r²SCAN predicts that Cu3NNi [Pm-3m] has a formation energy of 0.32 eV/atom.
derived from the RPA on formation and cohesion (on PBEsol's orbitals) gives Be2N3P [Cc] a formation energy per N atom by the RPA of -2.15 eV.
r²SCAN predicts that O2TeU2 [I4/mmm] has a shear modulus of 47 GPa and a Young's modulus of 116 GPa.
an optimally tuned hybrid predicts that LiF [Fm-3m] has a theoretical band gap of 15.23 eV. As measured, it has a band gap of 13.6 eV (direct, at zone centre).
PBE gives bismuth(III) phosphate (BiPO4) [P21/m] a volume of 14.2 Å³/atom. Experimentally, it has a volume of 13.44 Å³/atom (diffraction).
r2SCAN+rVV10 gives lithium fluorosulfonate (LiSO3F) [R-3] a volume of 11.5 Å³/atom. In experiments on LiSO3F (C2/m), the volume is 13.50 Å³/atom (diffraction).
r²SCAN predicts that SrGe2 [P63/mmc] has a density of 5.04 g/cm³, a cohesive energy of 3.70 eV/atom and a states at Fermi level of 0.217 per eV per atom.
r2SCAN+rVV10 predicts that As2In2Sr [P63/mmc] has a bulk modulus of 53 GPa.